Calculated properties

1. cubic perovskite BZO, P = 3 GPa: GGA-PBE a-axis lattice constant 4.209 Å, calculated density 6.159 g/cm3, ⟨dNN⟩ 2.279 Å, shortest Ba–X distance (X in the first shell) 2.976 Å, longest Ba–X distance (X = first-shell neighbor) 2.976 Å, dilatation ΔV/V -1.904 %; vs observed: BaZrO3 (Pm-3m) at ambient pressure: a = 4.193 Å (polycrystal, X-ray diffraction), density = 6.26 g/cm³ (pycnometry)
2. CuAgInSn (P3m1), +2% biaxial strain parallel to (10-10): r²SCAN D(E) averaged from about 0.2 eV below to about 0.2 eV above EF 0.363 states/eV per atom, mean magnitude of the group velocity on the Fermi surface 9.797 10⁵ m/s